Simulation summary

formula & symmetry & functional & remark & maximum zone-center phonon frequency (no LO-TO splitting) [1/cm] & observed \\
\hline
KYHfTiO6 & F-43m & DFT (PBEsol) & without LO-TO splitting & 887 & - \\
orthoenstatite-type MgGeO3 & - & DFT (r2SCAN) & without LO-TO splitting & 920 & highest zone-centre phonon 903 cm⁻¹ (powder, micro-Raman spectroscopy) \\